Simulation summary

Task: estimate the r²SCAN result for SrLu₂HfO₆ (space group R3).
Answer: cell volume per atom 13.9 Å³/atom

Q: What does r²SCAN give for NaNb₂O₄ (space group Pmm2) (no spin)?
A: The cell volume per atom is 13.0 Å³/atom.

Task: estimate the r²SCAN result for GeSi₂O₆ (space group I4̄2m).
Answer: cell volume per atom 19.0 Å³/atom

Q: What does r²SCAN give for half-Heusler TiPtSb?
A: The cell volume per atom is 20.2 Å³/atom.

Experimentally, NaTaO3 (Pnma) has a volume of 11.74 Å³/atom (diffraction).
Task: estimate the r²SCAN result for orthorhombic NaTaO₃ (space group Pnma).
Answer: cell volume per atom 11.7 Å³/atom

Q: What does PBE+U give for Cr3O8 (space group P-1)?
A: The cell volume per atom is 16.2 Å³/atom.

Q: What does r2SCAN+rVV10 give for Li3LaCrN3 (space group R-3)?
A: The cell volume per atom is 11.1 Å³/atom.

Task: estimate the r2SCAN+U result for Ba₅Co₂Nb₂O₁₄ (space group P3̄m1).
Answer: cell volume per atom 15.4 Å³/atom

In experiments on LaInO3 (Pnma), the volume is 13.97 Å³/atom (295 K, diffraction).
Q: What does r²SCAN give for LaInO₃ (space group R3c)?
A: The cell volume per atom is 14.3 Å³/atom.

In experiments on TaO2 (I41/a), the volume is 11.31 Å³/atom (diffraction).
Q: What does r²SCAN give for rutile TaO2 (space group P42/mnm)?
A: The cell volume per atom is 11.7 Å³/atom.

As measured, LiMnVO4 (Cmcm) has a volume of 11.45 Å³/atom (297 K, diffraction).
Q: What does r2SCAN+U give for LiMnVO4 (space group Imma)?
A: The cell volume per atom is 10.5 Å³/atom.

Q: What does r2SCAN+rVV10 give for Te₂Cl (space group C2/m)?
A: The cell volume per atom is 31.8 Å³/atom.

Task: estimate the r²SCAN result for Mn2NH2 (space group C2/m).
Answer: cell volume per atom 8.0 Å³/atom

Q: What does GGA-PBE give for Zr₂TaB₆ (space group P6/mmm)?
A: The cell volume per atom is 9.9 Å³/atom.

Q: What does r2SCAN+rVV10 give for NaV₂HSe₂ (space group P4/mmm)?
A: The cell volume per atom is 17.5 Å³/atom.

As measured, LaTaO4 (Cmc21) has a volume of 13.63 Å³/atom (diffraction).
Q: What does HSE give for LaTaO₄ (space group Pmma)?
A: The cell volume per atom is 13.4 Å³/atom.

Task: estimate the r²SCAN result for Sr₂ZrNbO₆ (space group P2₁/c).
Answer: cell volume per atom 13.5 Å³/atom

Task: estimate the r²SCAN result for Ti₂IrAu (space group Fm3̄m).
Answer: cell volume per atom 16.0 Å³/atom

Q: What does r²SCAN give for WMoSi₄ (space group Cccm)?
A: The cell volume per atom is 13.3 Å³/atom.

Q: What does r2SCAN+U give for MnMoSCl₃ (space group Pm)?
A: The cell volume per atom is 22.9 Å³/atom.

Q: What does r2SCAN+U+rVV10 give for CrTi₃O₆ (space group Ia3̄)?
A: The cell volume per atom is 10.7 Å³/atom.

Task: estimate the GGA-PBE result for YOsIrB₂ (space group Fdd2).
Answer: cell volume per atom 14.8 Å³/atom

Q: What does r²SCAN give for SrThV₂O₈ (space group I4̄m2)?
A: The cell volume per atom is 14.8 Å³/atom.

Task: estimate the r2SCAN+rVV10 result for CsBr2 (space group I4/mmm).
Answer: cell volume per atom 42.4 Å³/atom